compound; space group; system; functional; remark; bulk modulus B0 [GPa]; expt.
Ta2NbCN2; Pm; -; PBE; -; 282; -
Mg2HgSTe2; P3m1; -; PBEsol; -; 42; -
MgCdCo2O4; Pm; -; PET-OMat-S (machine-learned potential); not the ground state; 111; -
LuS (lutetium monosulfide); Fm-3m; on the lattice of YS; PBE; -; 72; -
L12 NiPd3; -; on the lattice of Al3Ni; SevenNet-0 (machine-learned potential); -; 205; -
AlCu; P4/mmm; -; PBE+rVV10L; -; 112; -
C15 CaPt2; -; -; PBEsol; -; 153; -
Lu2ScInN4; I-4m2; -; PBEsol; -; 188; -
2H-cuprous aluminate; -; -; PBE; -; 168; CuAlO2 (R-3m): bulk modulus 200 GPa (high-pressure X-ray diffraction)
WS3 (tungsten trisulphide); Pm-3m; -; PBE; -; 96; -
ZnHgTe2; P3m1; -; r2SCAN; -; 43; -
Fe2CuNi; P3m1; -; EAM (force field); -; 130; -
LiSbS2; P-3m1; -; PBEsol; -; 48; -
TiCrCSi; R3m; -; PET-OMat-S (machine-learned potential); -; 161; -
γ′-Fe4C; -; -; MACE-MPA-0 (machine-learned potential); -; 231; -
Ni2CuSb; Fm-3m; -; PBE; -; 149; -
LaPdSn; F-43m; -; LDA; -; 85; -
CaSrSn2O6; P4/mmm; -; SevenNet-0 (machine-learned potential); -; 143; -
Ba3SnTi2O9; Amm2; -; rigid-ion Morse (force field); doubtful; 159; -
ZnSe (zinc(II) selenide); -; -; MACE-MPA-0 (machine-learned potential); -; 58; bulk modulus 62 GPa (zincblende, ultrasonic)
ScGaO3; P6_3cm; -; PBEsol; -; 191; -
2H-zinc sulphide; -; -; PET-MAD-S 1.6 (machine-learned potential); -; 75; bulk modulus 76.4 GPa (single crystal)
TaNiAl; Cmmm; -; MACE-MPA-0 (machine-learned potential); doubtful: it relaxed to a cell whose proportions differ from the given one's by over 8%; 165; -
PbV2SnO6; Fm-3m; -; PET-OMat-S (machine-learned potential); -; 165; -
HfTaC2; P4/mmm; -; SevenNet-l3i5 (machine-learned potential); -; 288; -
LaScB2O6; R-3; -; MACE-MPA-0 (machine-learned potential); -; 128; -
Zr10AlIn6Sn; P-31m; -; SevenNet-l3i5 (machine-learned potential); -; 96; -
BeZn2SSe2; P3m1; -; PET-OMat-S (machine-learned potential); -; 64; -
wurtzite CdTe; P63mc; started as wurtzite; PBE; -; 35; CdTe (4-coordinated): bulk modulus 42 GPa
ZrMoN2; P-3m1; -; SevenNet-0 (machine-learned potential); -; 342; -
Ag2CoSn; Pm; -; MACE-MPA-0 (machine-learned potential); -; 77; -
W3Mo5N8; Pmm2; Pmm2 order with 56% unlike pairs; LDA; -; 412; -